Calculated properties

When rhombohedral PbZrO3 (R3m) is calculated with r²SCAN, the cell volume per atom is 14.7 Å³ per atom. As measured, PbZrO3 (Pbam) has a volume of 14.27 Å³/atom (100 K, diffraction).